PET-OMat-S (machine-learned potential) run on Mg6NSi2 in Fm-3m finished: bulk elastic modulus = 60 GPa
DFT-r2SCAN run on Hg5Te8Zn3 in P1, substitutional Al impurity at the Zn site (AlZn) (site 2 of 3), 1-in-6 replacement finished: substitution energy E_sub = 0.65 eV
DFT-r2SCAN run on GaPt2Sc2 in Immm, (100) facet, 8.5 Å slab finished: avg. NN distance rNN = 2.617 Å, slab thickness between the outermost nuclei = 6.710 Å, shortest interatomic distance = 2.517 Å
DFT-HSE06 run on Al8As4P3Sb in Pm, neutral P vacancy (VP) (site 2 of 3), 64-atom host supercell, chemical potentials taken from the elemental phases (remark: doubtful: it includes the strain energy of another functional's geometry) finished: formation energy E_f = 4.32 eV
DFT-r2SCAN run on Ba3Zn2NiO6 in C2 finished: bulk elastic modulus = 92 GPa
DFT (LDA) run on Br2ClIn in P1, substitutional Te impurity at the Cl site (TeCl) (site 2 of 2), 1-in-8 replacement (remark: doubtful: it includes the strain energy of another functional's geometry) finished: substitution energy E_sub = 2.58 eV
DFT-HSE06 run on BCo3 in Pnma, (100) facet, 10.2 Å slab (remark: doubtful: it includes the strain energy of another functional's geometry) finished: γ_surf = 2.05 J/m^2
r2SCAN+SOC run on HfMo2N3 in P6322 finished: electronic density of states near the Fermi level (within about 0.4 eV) = 0.403 states/eV per atom
DFT-PBEsol run on Nb2TaW8 in C2/m, (001) facet, 20.6 Å slab finished: γ_surf = 3.77 J/m^2
DFT-PBEsol run on MoPd4W in P4/mmm finished: electronic density of states near the Fermi level (within about 0.2 eV) = 0.810 states/eV per atom, arithmetic mean of the Voigt and Reuss shear moduli = 105.3 GPa, E_VRH = 275.2 GPa, elastic tensor component C11 = 426.5 GPa, elastic tensor component C12 = 115.5 GPa, elastic tensor component C13 = 176.2 GPa
DFT-r2SCAN run on AlBIr3Y in P63/mmc finished: volume = 15.3 Å³/atom
DFT-HSE06 run on PdSb4Si2Ti8 in C2, neutral interstitial O (O_i), 30-site supercell finished: electronic density of states near the Fermi level (within about 0.4 eV) = 0.506 states/eV per atom
HSE06+D3(BJ) run on Hf5S3Se7 in P3m1, Te substituting for S (site 1 of 3), 1 in 9 finished: calculated largest Eg near the Fermi energy = 1.100 eV, calculated E_gap (HOMO-LUMO) = 1.100 eV
HSEsol run on Sc6BiO12 in R-3, (11-20) surface, 9.4 Å film finished: calculated E_gap = 0.00 eV
DFT-PBEsol run on Ga2S5 in I4/m finished: CBM effective mass = 0.26 m_e
HISS run on alpha-NaO3V finished: calculated minimum vertical band gap = 5.807 eV [experimental value: band gap = 3.1 eV (powder, 295 K, diffuse reflectance)]
WC run on Cu2Se4Si in I-42m, (101) facet, 4.7 Å slab (remark: doubtful: it includes the strain energy of another functional's geometry) finished: γ_surf = 0.37 J/m^2
PET-MAD-S 1.6 (machine-learned potential) run on black P in Cmce, N substituting for P, 1 in 24 (remark: doubtful: it includes the strain energy of another functional's geometry) finished: substitution energy E_sub = 0.83 eV
DFT-r2SCAN run on C2Nb5 in C2/c finished: formation energy from the elements = -0.45 eV/atom
DFT-r2SCAN run on ScTi3As2 in I4mm, neutral As-on-Ti antisite (5-fold site), 30-atom cell finished: mean outward NN displacement Δr around the defect = 0.123 Å, maximum host-atom displacement Δr_max = 0.133 Å
WC run on 15R-CSi in R3m finished: calculated largest Eg near the Fermi energy = 1.855 eV, calculated E_gap (HOMO-LUMO) = 1.855 eV [experimental value: band gap = 2.98 eV (15R, 77 K, indirect, exciton energy gap, optical absorption)]
DFT-r2SCAN run on O8ScTa2Y in C2 finished: volume = 11.7 Å³/atom
r2SCAN+rVV10 run on Ga2MnO8W in Cmmm, (010) facet, 10.0 Å slab finished: ionisation energy = 7.35 eV
DFT-PBEsol run on Ag2CuMg, slab cut parallel to the (100) plane, ~10 Å thick ({110} of the parent tetragonal lattice) finished: electronic density of states near the Fermi level (within about 0.2 eV) = 0.355 states/eV per atom
DFT-PBEsol run on Cd6S4SeTe in R3, substitutional In impurity at the Cd site (InCd) (next to 3 S and 1 Se), 1-in-12 replacement (remark: doubtful: the moment doesn't fit the electron count, so bands are partly filled on this k-mesh) finished: total spin magnetic moment of the cell = 0.778 Bohr magnetons, largest on-site spin moment = 0.173 Bohr magnetons
DFT-r2SCAN run on RbCaCO3F in P-6m2, (11-20) surface, 7.7 Å film finished: ionisation energy = 5.76 eV
DFT-HSE06 run on CdMgSe4Zn2 in Pmm2, substitutional Be impurity at the Mg site (BeMg), 1-in-4 replacement finished: calculated largest Eg near the Fermi energy = 2.284 eV, calculated E_gap (HOMO-LUMO) = 2.284 eV
WC run on Au8Pd2Y in C2/m, (100) facet, 7.2 Å slab finished: calculated E_gap = 0.00 eV
HSEsol run on As2BaGeSr in P21 finished: median optical transition energy = 3.574 eV
r2SCAN+D3(BJ) run on AsCuMg in P3m1, (11-20) facet, 4.1 Å slab finished: EA = 3.89 eV
DFT-HSE06 run on EuH2 in Pnma finished: largest on-site spin moment = 6.686 Bohr magnetons
GAM run on Ag2F5Zn in Cc, substitutional Hg impurity at the Zn site (HgZn), 1-in-4 replacement (remark: doubtful: the average over energy may be far from the value at the Fermi level itself, and can even change the other way) finished: electronic density of states near the Fermi level (within about 0.4 eV) = 0.457 states/eV per atom